DFT results

BEEF-vdW run on Ru3Al5 in P-6m2 finished: volume = 15 Å³/atom
CHGNet 0.3.0+D3(BJ) (machine-learned potential) run on Br in I4/m (remark: doubtful: it relaxed to a cell whose proportions differ from the given one's by over 8%) finished: volume = 34 Å³/atom [lab value: Br (Cmce): volume = 31.89 Å³/atom (5 K, diffraction)]
rVV10 run on ordered Hf₀.₅Ti₀.₅Se₂ in C2/m, monoclinic finished: volume = 24 Å³/atom
optB88-vdW run on Al₆P₂AsSb₃ in P3m1, trigonal, +3% biaxial strain in the (11-20) plane finished: volume = 27 Å³/atom
optB88-vdW run on IrZn₂ in Fm3̄m, cubic finished: volume = 17 Å³/atom
r2SCAN meta-GGA run on Mg₆ZnO₇ in R3̄m, rhombohedral finished: volume = 9 Å³/atom
SG4 run on V5Ru in Cmmm, +0.75% biaxial strain in the (100) plane finished: volume = 13 Å³/atom
GGA-PBEsol run on LaInSe₂ in Pmn2₁, orthorhombic finished: volume = 26 Å³/atom
GGA-PBEsol run on CaMgSbH in P4/nmm, tetragonal finished: volume = 20 Å³/atom
r2SCAN meta-GGA run on Ti3NbMoAl3 in P4mm finished: volume = 16 Å³/atom
HSE06 hybrid DFT run on Sc4SnC2Se in P-6m2 finished: volume = 17 Å³/atom
AM05 run on Sr2IrNi2 in Immm finished: volume = 20 Å³/atom